Simulation summary

Compound & Space group & Case & Functional & Remark & Result & experiment \\
\hline
HfSc$_{2}$Cu & P4/mmm & - & PET-OMat-S (machine-learned potential) & - & lowest optical phonon at the zone centre (negative if imaginary) 103.3 cm⁻¹ & - \\
Li2CdSiSe4 & I-42m & - & TASK & - & hole mass (harmonic mean over directions) 1.480 m_e & - \\
3R-WS$_{2}$ & R3m & - & rev-vdW-DF2 & - & volume 18.0 Å³ per atom & volume = 17.74 Å³/atom (diffraction) \\
PbMn$_{2}$STe$_{2}$ & Imm2 & - & GGA-PBEsol & not the ground state & net magnetic moment 1.64 μB per atom & - \\
C12H12S4 & P21/c & at 4 GPa & rVV10 & - & hole mass (harmonic mean over directions) 0.678 m_e & - \\
UPt$_{2}$P$_{2}$ & P4/nmm & - & GGA-PBEsol & - & volume 16.8 Å³ per atom & - \\
NiPd$_{3}$ & P4/nmm & - & GGA-PBEsol & - & net magnetic moment 0.36 μB per atom & - \\
CdHg$_{2}$S$_{3}$ & Cc & - & SevenNet-0 (machine-learned potential) & - & bulk modulus 47 GPa & - \\
ordered InP$_{0.875}$As$_{0.125}$ & Fmm2 & - & GFN1-xTB (tight binding) & without LO-TO splitting & highest zone-center phonon frequency 345 cm⁻¹ & - \\
ordered W$_{0.75}$Mo$_{0.25}$Ge$_{0.5}$Si$_{1.5}$ & Pm & - & r²SCAN & - & lattice constant a 4.563 Å; lattice constant b 4.584 Å; lattice constant c 7.932 Å; density 9.620 g/cm³; mean distance to the nearest neighbour 2.591 Å; β of the conventional cell 90.23 ° & - \\
TaWCo6 & Pmm2 & -2% biaxial strain in the (001) plane & PET-OMat-S (machine-learned potential) & - & volume 11.6 Å³ per atom & - \\
WTaTe$_{4}$ & Cmm2 & at the lattice parameters of WTiTe$_{4}$ & HSE & - & calculated band gap 0.00 eV & - \\
Cu$_{2}$MgCl$_{4}$ & Aem2 & external pressure of 1 GPa & GGA-PBEsol & - & calculated smallest direct gap 1.244 eV & - \\
AgCu$_{3}$ & C2/m & (001)-plane biaxial strain: +1.2% & GGA-PBEsol & - & volume 12.9 Å³ per atom & - \\
HfTiMoPd & P4mm & +3.6% biaxial strain in the (001) plane & SCAN & - & density of states within about 0.2 eV of the Fermi level 0.715 states/eV per atom; mean Fermi velocity 3.765 10⁵ m/s; energy relative to the unstrained cell 38.71 meV/atom; mean in-plane stress, positive in tension 9.893 GPa & - \\
Mg2SiO4 & P-3m1 & -2.4% biaxial strain in the (0001) plane & HSE & - & strain normal to the (0001) plane 0.890 % & - \\
In3Al2P5 & R3m & -1% biaxial strain in the (11-20) plane & r²SCAN & - & lattice constant c 49.26 Å; density 3.954 g/cm³; mean distance to the nearest neighbour 2.433 Å; shortest distance from P to its first shell of neighbours 2.341 Å; longest distance from P to its first shell of neighbours 2.547 Å; strain normal to the (11-20) plane 0.688 % & - \\
Li2IrBr2Cl4 & P-1 & -1% biaxial strain in the (001) plane & rev-vdW-DF2 & - & volume 21.4 Å³ per atom & - \\
Ti$_{2}$Al$_{3}$Co$_{3}$ & R-3m & at the lattice parameters of Ti$_{2}$Al$_{3}$Pt$_{3}$ & AM05 & doubtful: the average over energy may be far from the value at the Fermi level itself, and can even change the other way & density of states within about 0.4 eV of the Fermi level 0.994 states/eV per atom & - \\
1T-TiSe$_{2}$ & - & uniaxially strained by +1.5% along [11-20], zero transverse strain & LDA & - & calculated band gap 0.00 eV & unstrained TiSe2 (1T, normal (undistorted) phase, P-3m1): band gap = 0.08 eV (single crystal, ARPES) \\
β-Mg$_{2}$V$_{2}$O$_{7}$ & - & +3% biaxial (001) strain at constant perpendicular cell length & HSE & - & mean distance to the nearest neighbour 1.752 Å; shortest distance from O to its first shell of neighbours 1.621 Å; longest distance from O to its first shell of neighbours 1.783 Å & - \\
NiPtCuAl$_{3}$ & Pmm2 & - & GGA-PBEsol & - & volume 15.8 Å³ per atom & - \\
MnCoB$_{2}$ & Pmc2$_{1}$ & - & r²SCAN & - & calculated band gap 0.00 eV & - \\
Pb$_{2}$Hf$_{2}$ZrO$_{8}$ & C2/m & external pressure of 10 GPa & PET-OMat-S (machine-learned potential) & - & volume 14.6 Å³ per atom & - \\